crystal	space group	system	experiment	method	remark	result
vanadium diselenide	No. 164	-	a = 3.354, c = 6.097 Å (1T, single crystal, 300 K, synchrotron X-ray diffraction)	rev-vdW-DF2	-	density 5.879 g/cm³; mean distance to the nearest neighbour 2.483 Å; lattice constant a 3.330 Å; lattice constant c 6.142 Å; mean distance from V to its 6 nearest neighbours 2.483 Å
Zr₄C₃S	No. 65	-	-	r2SCAN	-	density of states within about 0.4 eV of the Fermi level 0.271 states/eV per atom
Ag₂CuNi	No. 35	2/2 superlattice	-	EAM (force field)	-	bulk modulus 114 GPa
Sc6Ru4FeCo	Pmma	2 + 2 superlattice	-	PET-OMat-S (machine-learned potential)	-	bulk modulus 110 GPa
NbCo₂	No. 227	-	formation enthalpy -13.7 kcal/mol (298 K)	TM	-	formation energy -0.15 eV/atom
Rh₃Co	No. 221	-	-	TM	-	calculated band gap 0.00 eV
rock-salt zirconium nitride	-	-	-	MS2	-	density of states within about 0.4 eV of the Fermi level 0.320 states/eV per atom
chromium sulfide chloride	-	sheet, 180°-twisted bilayer, Cl-on-Cl stacking	-	HSE06	-	calculated band gap 2.38 eV
MgLa2CN	Cmmm	1 + 1 superlattice	-	PET-OMAD-S (machine-learned potential)	-	volume 19.9 Å³/atom
HfZrCu₂SnSiP₂	No. 25	1/1 superlattice	-	HSE06	-	density of states within about 0.4 eV of the Fermi level 0.132 states/eV per atom
zinc-blende cadmium selenide	-	-	CdSe (P63mc): longitudinal speed of sound 3.68 km/s (polycrystal, 295 K, ultrasonic pulse-echo), transverse speed of sound 1.54 km/s (single crystal, 300 K, piezoelectrically active shear mode), Debye temperature 180 K	vdW-DF3-opt2	-	longitudinal speed of sound in a polycrystal 3.504 km/s; transverse speed of sound in a polycrystal 1.599 km/s; elastic Debye temperature 174.6 K
PtAu₅	No. 123	-	-	PBEsol	-	density of states within about 0.4 eV of the Fermi level 0.388 states/eV per atom
TiCu₂Al	No. 123	-	-	RPA@PBEsol	doubtful: it includes the strain energy of another functional's geometry	formation energy -0.20 eV/atom
Nb₂CoIrSi₂	No. 115	2/2 superlattice	-	MS2	doubtful: it includes the strain energy of another functional's geometry	formation energy -0.57 eV/atom
Ni₆SnSb	No. 187	1/1 superlattice	-	r2SCAN	-	calculated band gap 0.00 eV
MoWB	No. 127	1/1 superlattice	-	BLYP	-	density of states within about 0.4 eV of the Fermi level 0.603 states/eV per atom